[HSE06] PdTeBrCl (P-1, triclinic): computed E_g (direct) = 1.73 eV, computed band gap with SOC = 1.44 eV, computed direct gap E_g,dir with spin-orbit coupling included = 1.68 eV
[HSE06] RaSr2O3 (P-3m1, trigonal): computed E_g (direct) = 4.00 eV, computed band gap with SOC = 3.88 eV, computed direct gap E_g,dir with spin-orbit coupling included = 3.88 eV
[HSE06] BaAgIrF6 (P312, trigonal): computed E_g (direct) = 3.87 eV, computed band gap with SOC = 3.36 eV, computed direct gap E_g,dir with spin-orbit coupling included = 3.42 eV
[HSE06] CaCr3(P2O7)2 (P21/c, monoclinic): computed E_g (direct) = 3.63 eV
[HSE06] NaGdHgF6 (P3, trigonal): computed E_g (direct) = 5.58 eV, computed band gap with SOC = 5.18 eV
[HSE06] C32H24Br4N8O10Zn (P-1, triclinic): computed E_g (direct) = 3.26 eV, computed band gap with SOC = 3.25 eV
[HSE06] Rb2KTlF6 (C2/m, monoclinic): computed E_g (direct) = 5.94 eV, computed band gap with SOC = 5.75 eV, computed direct gap E_g,dir with spin-orbit coupling included = 5.92 eV
[r2SCAN] Li3Mg2RuO6 (C2/m): computed E_g (direct) = 1.58 eV
[r²SCAN+rVV10] Ag2CuCdBr6 (P1, triclinic): computed E_g (direct) = 0.38 eV
[HSE06] C12H8BrFO (Cc, monoclinic): computed E_g (direct) = 4.34 eV, computed band gap with SOC = 4.29 eV
[HSE06] BaO2 (Cmce): computed E_g (direct) = 4.42 eV, computed band gap with SOC = 4.39 eV
[HSE06] Ac2TiN3H (Immm, orthorhombic): computed E_g (direct) = 0.86 eV, computed band gap with SOC = 0.85 eV, computed direct gap E_g,dir with spin-orbit coupling included = 0.85 eV
[HSE06] YScN2 (P4/mmm, tetragonal): computed E_g (direct) = 0.99 eV, computed band gap with SOC = 0.96 eV
[HSE06] SnSb4Se7 (P21/m): computed E_g (direct) = 0.98 eV, computed band gap with SOC = 0.66 eV, computed direct gap E_g,dir with spin-orbit coupling included = 0.91 eV
[HSE06] Mg6MnS8 (Fm-3m, cubic): computed E_g (direct) = 1.65 eV
[HSE06] CaSi2B2O8 (P-1, triclinic): computed E_g (direct) = 8.40 eV, computed band gap with SOC = 8.03 eV
[HSE06] TlUBr4 (C2/c, monoclinic): computed E_g (direct) = 0.20 eV
[HSE06] C13H10ClN3OS (P-1, triclinic): computed E_g (direct) = 3.72 eV, computed band gap with SOC = 3.72 eV
[HSE06] half-Heusler LiAlSn: computed E_g (direct) = 1.70 eV, computed band gap with SOC = 0.30 eV, computed direct gap E_g,dir with spin-orbit coupling included = 1.54 eV
[r2SCAN] Sr2YPaN4 (P2/m): computed E_g (direct) = 1.25 eV, computed band gap with SOC = 1.00 eV
[HSE06] perovskite RbCaH3: computed E_g (direct) = 4.46 eV, computed band gap with SOC = 4.45 eV
[GW (G0W0 from r²SCAN)] LaSiP3 (P21/c): computed E_g (direct) = 1.56 eV, renormalisation factor Z at the valence-band maximum = 0.76, Z(CBM) = 0.78, computed band gap with SOC = 1.42 eV, computed direct gap E_g,dir with spin-orbit coupling included = 1.56 eV
[HSE06] AgCuIn2Se4 (I-4, tetragonal): computed E_g (direct) = 0.82 eV, computed band gap with SOC = 0.74 eV, computed direct gap E_g,dir with spin-orbit coupling included = 0.74 eV [experimental value: AgCuIn2Se4 (alloy, I-42d): band gap = 1.14 eV (film, optical absorption)]
[HSE06] RaMg2RuH8 (P42/mmc, tetragonal): computed E_g (direct) = 3.39 eV, computed band gap with SOC = 3.24 eV, computed direct gap E_g,dir with spin-orbit coupling included = 3.30 eV